B1 magnesium sulphide
functional: HSE
calculated smallest direct gap: 4.862 eV

ScYCO (space group P6_3mc)
functional: ωB97X
calculated smallest direct gap: 6.785 eV
median energy of the optical transitions: 10.91 eV

BiTlLiCs (space group R3m)
functional: HSE
calculated smallest direct gap: 1.078 eV

SnCdPbTe3 (space group P3m1), +3.6% equibiaxial strain in (0001)
functional: HSE
calculated smallest direct gap: 0.871 eV

Al6Te2Se3S (space group P3m1)
functional: r2SCAN+D3(BJ)
calculated smallest direct gap: 1.991 eV

Bi2TeSeS (space group C2/m)
functional: PBEsol0
calculated smallest direct gap: 1.041 eV

GaBP2 (space group P3m1)
functional: M08-HX
calculated smallest direct gap: 3.646 eV

B2Br3I3 (space group P-6), P = 1 GPa
functional: rev-vdW-DF2
calculated smallest direct gap: 2.538 eV

BiInCs2I6 (space group Fm-3m), +1.5% equibiaxial strain in (111)
functional: evGW0@PBEsol
calculated smallest direct gap: 1.026 eV

wurtzite CdTe (space group P63mc), +1.5% shear strain between [0001] and [11-20]
functional: HSE
calculated smallest direct gap: 1.528 eV
hole mass (harmonic mean over directions): 0.263 m_e
energy relative to the unstrained cell: 0.305 meV/atom
shear stress: 0.181 GPa
lab value: CdTe (P63mc): band gap = 1.47 eV (film, UV-Vis absorption); unstrained CdTe (zincblende, F-43m): hole mass = 0.66 m_e

Xe (xenon) (space group Fm-3m), P = 4 GPa
functional: HSE06+D3
calculated smallest direct gap: 7.696 eV
hole mass (harmonic mean over directions): 0.808 m_e
shear modulus (Hill average): 8.03 GPa
Young's modulus (Hill average): 21.25 GPa
elastic constant C11: 25.61 GPa
elastic constant C12: 17.25 GPa
lab value: Xe (fcc, Fm-3m) at ambient pressure: band gap = 9.3 eV

CdIn2Se4 (space group P-42m), on the lattice of MgIn2Se4
functional: B3LYP
calculated smallest direct gap: 1.956 eV
lab value: unstrained CdIn2Se4 (α, P-42m): smallest direct gap = 1.65 eV (thermoreflectance)

CdSn3S4 (space group P-43m)
functional: HSE
calculated smallest direct gap: 1.186 eV
median energy of the optical transitions: 4.588 eV

Zr3HfO8 (space group I-42m), +0.75% equibiaxial strain in (100)
functional: GGA-PBEsol
calculated smallest direct gap: 4.134 eV

Bi2PdRuHf2 (space group I-42d)
functional: LDA
remark: doubtful: the gap is so narrow that the bands may be crossed or inverted
calculated smallest direct gap: 0.137 eV

CO2 (carbon dioxide) (space group P4_2/mnm)
functional: GW (G0W0@PBE)
calculated smallest direct gap: 10.97 eV